Computed values

Within bond-order (force field), wurtzite CdSe (P63mc) (+1% uniaxial strain along [0001]) is found to have a mean atomic volume of 27.7 A^3/atom. Experiment gives unstrained CdSe (P63mc) a volume of 28.05 Å³/atom (diffraction). Within DFT-LDA, LiO8 (C2/m) (+2% biaxial strain in the (001) plane, other dimensions held) is found to have a mean density of states in a window of roughly ±0.2 eV centred on EF of 0.392 states/eV per atom. InGa2N3 (I-4m2) (-2% uniaxial strain along [001]) was studied in PBE0@PBE, where its calculated direct gap Eg,dir equals 2.485 eV. Within MACE-MPA-0 (machine-learned potential), InGaAsSb (R3m) is found to have a ΔHf of -0.21 eV atom⁻¹.